DFT results

Q: What does PBE+D3(BJ) give for W2O3S3 in Cmm2 (+0.5% uniaxial strain along [010])?
A: The volume is 22 Å³/atom.

Task: estimate the PET-MAD-S 1.6+D3(BJ) (machine-learned potential) result for hexagonal Ga2SeS in #186 (-1% biaxial strain in the (0001) plane).
Answer: volume 23 Å³/atom

Task: estimate the PBE result for HfZrMn4 in P63mc (spins ferromagnetic) (remark: doubtful).
Answer: volume 14 Å³/atom

When unstrained LiCl (Fm-3m) is measured, the volume is 17.00 Å³/atom (diffraction).
Q: What does PBE give for rock-salt LiCl in Fm-3m (+1.6% biaxial strain in the (110) plane)?
A: The volume is 17 Å³/atom.

Q: What does PET-OMat-S (machine-learned potential) give for WMo in Cmmm (-2% biaxial strain in the (100) plane)?
A: The volume is 16 Å³/atom.

Task: estimate the MEAM (force field) result for tetragonal Ni6CoMn in #123 (-3% uniaxial strain along [110]).
Answer: volume 11 Å³/atom

Q: What does r²SCAN give for rhombohedral AlRuTi5C3 in #160 (+1% uniaxial strain along [0001])?
A: The volume is 13 Å³/atom.

Q: What does PET-OMat-S (machine-learned potential) give for HfSi5C3Ge3 in P3m1?
A: The volume is 15 Å³/atom.

Task: estimate the PBE result for ZrTiSi2 in Pmn21 (at 7.5 GPa).
Answer: volume 16 Å³/atom

Task: estimate the PBEsol result for hexagonal Nb2TiCN2 in #187.
Answer: volume 11 Å³/atom

Task: estimate the PBEsol result for rhombohedral GeHgTe2 in #166.
Answer: volume 26 Å³/atom

Q: What does r²SCAN give for orthorhombic NbPb2ScO6 in #38?
A: The volume is 14 Å³/atom.

When TiO2 (P42/mnm) at ambient pressure is measured, the volume is 10.39 Å³/atom (300 K, diffraction).
Task: estimate the Buckingham (force field) result for cubic TiO2 in #227 (at 1.5 GPa).
Answer: volume 25 Å³/atom

Task: estimate the AM05 result for wurtzite GaSb in #186.
Answer: volume 29 Å³/atom

Task: estimate the PET-OMat-S (machine-learned potential) result for monoclinic Ni3PdGe4 in #6.
Answer: volume 14 Å³/atom

Task: estimate the PBE result for orthorhombic PTaO4 in #65.
Answer: volume 11 Å³/atom

Q: What does WC give for monoclinic GaIn3As2Sb2 in #8?
A: The volume is 30 Å³/atom.

Q: What does PET-MAD-S 1.6 (machine-learned potential) give for trigonal NbTaCN in #156 (-2.4% biaxial strain in the (0001) plane)?
A: The volume is 10 Å³/atom.

Q: What does PBEsol give for tetragonal Zn3SeTe2 in #119 (Imm2 order)?
A: The volume is 26 Å³/atom.

Task: estimate the LAK result for cubic FeCdBaH6 in #216.
Answer: volume 12 Å³/atom

Task: estimate the PET-MAD-S 1.6 (machine-learned potential) result for orthorhombic InMgP2C2 in #25.
Answer: volume 17 Å³/atom

Q: What does PBE give for trigonal PdPtFe in #156 (remark: not the ground state)?
A: The volume is 15 Å³/atom.

Task: estimate the r2SCAN+D4 result for cubic GaCa3 in #225 (at 2 GPa).
Answer: volume 28 Å³/atom

Q: What does PBEsol give for shandite-type Tl2Ni3S2 (-3% biaxial strain in the (10-10) plane)?
A: The volume is 16 Å³/atom.